Computed values

According to GGA-PBE, Hf3Cr2InGa5 (Pmmn) has a largest atomic spin magnetic moment of 0.250 Bohr magnetons. According to r2SCAN meta-GGA, CrNaSe<sub>2</sub> (R-3m, no. 166) (+3% biaxial strain in the (0001) plane) has a largest atomic spin magnetic moment of 3.233 Bohr magnetons, an elastic strain energy of 13.74 meV per atom and an average in-plane stress (tensile positive) of 3.463 GPa. Experimentally, unstrained CrNaSe2 (R-3m) has an ordered moment of 2.3 μB (for Cr, neutron diffraction). At the HSE06 hybrid DFT level, CrNaK<sub>3</sub>Cl<sub>6</sub> (R-3m, no. 166) shows a largest atomic spin magnetic moment of 3.756 Bohr magnetons. According to r2SCAN meta-GGA, Sr5Mn4CO13 (Pm) has a largest atomic spin magnetic moment of 3.730 Bohr magnetons. According to HSEsol, EuSiN2 (P3m1) has a largest atomic spin magnetic moment of 6.664 Bohr magnetons. According to r2SCAN meta-GGA, cubic perovskite lanthanum cobalt oxide (at 10 GPa) (remark: doubtful) has a largest atomic spin magnetic moment of 0.001 Bohr magnetons. According to GGA-PBE, O'3-sodium nickelate has a largest atomic spin magnetic moment of 0.720 Bohr magnetons. In experiments on it, the ordered moment is 1 μB (monoclinic Jahn-Teller distorted layered structure, powder, for Ni, neutron diffraction). According to GGA-PBE, Rh<sub>3</sub>Cr<sub>2</sub>Ca<sub>2</sub>C<sub>4</sub> (Fmmm, no. 69) has a largest atomic spin magnetic moment of 0.000 Bohr magnetons. According to PBE+D3(BJ), ReTiS<sub>3</sub>Se (P3m1, no. 156) (-3% biaxial strain in the (0001) plane) has a largest atomic spin magnetic moment of 0.228 Bohr magnetons, an elastic strain energy of 18.35 meV per atom and an average in-plane stress (tensile positive) of -4.874 GPa. At the HSE06 hybrid DFT level, sarcopside-type Ni<sub>3</sub>P<sub>2</sub>O<sub>8</sub> (P2<sub>1</sub>/c, no. 14) (at 3 GPa) shows a largest atomic spin magnetic moment of 1.750 Bohr magnetons. According to LDA+U, monoclinic MnSb2S4 (C2/m) has a largest atomic spin magnetic moment of 4.342 Bohr magnetons. According to GGA-PBE, Zr2V3Fe9P7 (P-6) has a largest atomic spin magnetic moment of 2.010 Bohr magnetons.